Calculated properties

Bi2Hg3S2Cl8 (C2/m), on the r2SCAN+rVV10 structure
functional: G0W0 from HSE06
theoretical energy gap: 4.89 eV
lab value: band gap = 3.26 eV (optical measurement)